{"compound": "Sr2V3O8", "space_group": "C2/m", "method": "r2SCAN+U with the gap of HSE06, with independent particles", "extinction coefficient κ of the film at a wavelength of 365 nm": 0.31, "n_film(365 nm)": 2.22}
{"compound": "hexagonal YHf2N3", "space_group": "P63/mmc", "method": "r2SCAN", "modulus of rigidity [GPa]": 151, "Young's modulus E [GPa]": 373}
{"compound": "tetragonal CeRu2Si2", "space_group": "I4/mmm", "experiment": "volume = 17.15 Å³/atom (diffraction)", "method": "PBEsol", "V/N [Å^3/atom]": 16.6}
{"compound": "orthorhombic Na2CuP", "space_group": "Cmcm", "method": "DD-r2SCANH with spin-orbit coupling", "calculated VBM–CBM gap [eV]": 1.38}
{"compound": "orthorhombic Cs2WSe4", "space_group": "Pnma", "method": "AMSET (on HSE06's bands)", "electron mobility in the photodiode [cm² V⁻¹ s⁻¹]": 4.0, "hole mobility in the photodiode [cm² V⁻¹ s⁻¹]": 3.3}
{"compound": "monoclinic Hf2Zr3Ge4", "space_group": "P21/c", "method": "r2SCAN", "V/N [Å^3/atom]": 19.1}
{"compound": "rhombohedral AlGeP", "space_group": "R3m", "method": "r2SCAN", "crystallographic density D_x [g/cm³]": 3.38, "energy above the convex hull of competing phases [meV atom⁻¹]": 67, "cohesive energy per atom [eV per atom]": 4.05}
{"compound": "Mg3V2O8", "space_group": "Cmce", "method": "r2SCAN", "κ_lat along the a axis at 300 K from the phonon Boltzmann equation in r2SCAN [W/m·K]": 9.27, "lattice thermal conductivity along the b axis at 300 K (BTE, r2SCAN) [W/m·K]": 8.65, "c-axis lattice thermal conductivity at 300 K from the Boltzmann transport equation with r2SCAN [W/m·K]": 10.59, "cutoff MFP giving half of the total lattice thermal conductivity at 300 K by the BTE with the r2SCAN meta-GGA [nm]": 50.9, "Tr(κ_L)/3 of the isotopically pure material at 300 K (BTE, r2SCAN functional) [W/m·K]": 9.55, "r2SCAN BTE 4ph share of heat-carrying phonon scattering at T = 300 K [%]": 3.0}
{"compound": "CuCdAlTe3", "space_group": "Cc", "system": "temperature: 300, mass of: Al, mass: 88.0", "method": "Boltzmann equation in the hybrid HSE06, with Al's mass set to 88", "proportion of lattice thermal conductivity due to interband phonon tunnelling at 300 K (Boltzmann transport, HSE06, modified mass for one element) [%]": 2.00, "Γ_4ph/Γ_total of heat-carrying modes (300 K, BTE, HSE06, modified mass for one element) [%]": 14.0, "Λ_50% of κ_L accumulation (300 K, BTE, HSE06, one element's mass changed) [nm]": 156.0, "κ_lat(300 K) along the a axis from the BTE with HSE06 force constants and mass substitution on one element [W/m·K]": 4.48, "κ_L along b at 300 K (BTE, HSE06, one element's mass modified) [W/m·K]": 4.01, "c-axis lattice thermal conductivity κ_l at T = 300 K from Boltzmann transport with the HSE06 hybrid functional and a modified mass for one element [W/m·K]": 4.45}
{"compound": "Li4V3OF11", "space_group": "P1", "method": "Boltzmann equation in r2SCAN+U", "remark": "without scattering by spins", "ratio of maximum to minimum directional lattice thermal conductivity at 300 K from the Boltzmann transport equation with r2SCAN+U": 1.33, "lattice thermal conductivity along the least conductive direction at 300 K (BTE, r2SCAN+U) [W/m·K]": 1.78, "κ_l,avg at T = 300 K from r²SCAN+U [W/m·K]": 2.11}
{"compound": "orthorhombic SrCaSn", "space_group": "Pnma", "method": "r2SCAN", "crystallographic density D_x [g/cm³]": 3.90, "energy above the convex hull of competing phases [meV atom⁻¹]": -36, "cohesive energy per atom [eV per atom]": 3.18}
{"compound": "tetragonal ReAlGe", "space_group": "I4mm", "method": "r2SCAN+rVV10", "formation energy per atom [eV per atom]": -0.27}
{"compound": "wurtzite-derived Mg2SbN3", "method": "Boltzmann equation in r2SCAN", "off-diagonal fraction κ_OD/κ_L at 300 K (BTE, r2SCAN) [%]": 0.36, "κ_L anisotropy (max/min) at 300 K from the r²SCAN phonon BTE": 1.25, "minimum over directions of the r2SCAN lattice thermal conductivity (LTC) at 300 K [W/m·K]": 38.3, "average relative linewidth ⟨Γ/ω⟩ at 300 K from the r2SCAN phonon Boltzmann equation [%]": 0.48, "average κ_L at 300 K (BTE, r2SCAN) [W/m·K]": 41.67}
{"compound": "tetragonal Mg4Te3S", "space_group": "P-4m2", "method": "r2SCAN+rVV10", "crystallographic density D_x [g/cm³]": 3.51, "energy above the convex hull of competing phases [meV atom⁻¹]": 46, "cohesive energy per atom [eV per atom]": 3.38}
{"compound": "chalcopyrite lithium aluminum telluride", "method": "HSEsol", "net magnetic moment μ [μB/atom]": 0.00}
{"compound": "Ca3In2O6", "space_group": "Pmc21", "method": "r2SCAN", "calculated VBM–CBM gap [eV]": 2.83}
{"compound": "CeVO4F", "space_group": "C2/m", "method": "r2SCAN+U", "modulus of rigidity [GPa]": 29, "Young's modulus E [GPa]": 79}
{"compound": "BiPtTe", "space_group": "P213", "system": "(201) surface", "method": "r2SCAN+rVV10", "surface formation energy [J/m2]": 0.80}
{"compound": "Mn2Ga3", "space_group": "P4132", "system": "double counting: fixed, bands: r2scan, kelvin: 600", "method": "r2SCAN+DMFT at 600 K with a fixed double counting, paramagnetic, with an assumed rate for phonons", "dc resistivity ρ at T = 600 K (DMFT) [μΩ-cm]": 201, "Seebeck coefficient S at T = 600 K from dynamical mean-field theory [μV/K]": 4.1}
{"compound": "rucklidgeite (PbBi2Te4)", "method": "Boltzmann equation in r2SCAN+rVV10", "off-diagonal fraction κ_OD/κ_L at 300 K (BTE, r2SCAN) [%]": 11.30, "κ_L anisotropy (max/min) at 300 K from the r²SCAN phonon BTE": 2.09, "minimum principal component of κ_ph(300 K) from the BTE at the r²SCAN level [W/m·K]": 0.73, "average relative linewidth ⟨Γ/ω⟩ at 300 K from the r2SCAN phonon Boltzmann equation [%]": 2.53, "average κ_L at 300 K (BTE, r2SCAN) [W/m·K]": 1.26}
{"compound": "tetragonal PrRhGe3(110)", "space_group": "I4mm", "method": "r2SCAN", "surface formation energy [J/m2]": 1.13}
{"compound": "Ag", "space_group": "Fm-3m", "method": "r2SCAN", "net magnetic moment μ [μB/atom]": 0.00}
{"compound": "hexagonal TaVB4(10-12)", "space_group": "P6/mmm", "method": "r2SCAN", "work function φ [eV]": 4.55}
{"compound": "cubic CuCo4S8(100)", "space_group": "F-43m", "system": "no spin", "method": "r2SCAN", "work function φ [eV]": 5.78}
{"compound": "rhombohedral Mn3Co4Si", "space_group": "R-3m", "method": "r2SCAN", "modulus of rigidity [GPa]": 126, "Young's modulus E [GPa]": 317}
{"compound": "hexagonal NaNbO2", "space_group": "P63/mmc", "method": "HSE06", "calculated VBM–CBM gap [eV]": 2.27}
{"compound": "CaGe3", "space_group": "I4/mmm", "method": "anisotropic Eliashberg theory in r2SCAN", "anisotropic Eliashberg T_c (r2SCAN, with any spin-orbit correction) [K]": 7.1}
{"compound": "Al4AsP3", "space_group": "P-43m", "method": "ensemble Monte Carlo (on r2SCAN's valleys corrected by HSE06)", "peak electron drift velocity [10⁷ cm/s]": 1.557, "average electron velocity over the first 50 nm at 100 kV/cm [10⁷ cm/s]": 1.67, "v_drift (electrons, F = 100 kV/cm) [10⁷ cm/s]": 1.56}
{"compound": "fresnoite-type K2V3O8", "method": "harmonic phonons in HSE06 (with PBEsol+U's Born charges)", "average phonon frequency (HSE06) [1/cm]": 372, "HSE06 zero-point energy [meV atom⁻¹]": 69.1, "lowest phonon frequency at cell-doubling wavevectors (HSE06, negative if imaginary) [1/cm]": 21, "HSE06 maximum phonon frequency ω_max [1/cm]": 1097, "average force constant of vanadium (HSE06) [N/m]": 762, "V phonon band center from HSE06 [1/cm]": 401}
{"compound": "BaCaCoN2", "space_group": "C2/m", "method": "r2SCAN", "cutoff MFP giving half of the total lattice thermal conductivity at 300 K by the BTE with the r2SCAN meta-GGA [nm]": 42.6, "r2SCAN BTE 4ph share of heat-carrying phonon scattering at T = 300 K [%]": 5.4}
{"compound": "NaAgV2O4F4", "space_group": "P2/c", "method": "HSE06", "calculated direct band gap [eV]": 3.15}
{"compound": "K2Te3O7", "space_group": "P-1", "method": "Meep, on r2SCAN with the gap of HSE06", "wire-grid polarizer extinction ratio at 193 nm [dB]": 27.8, "wire-grid polarizer transmittance at 193 nm [%]": 32}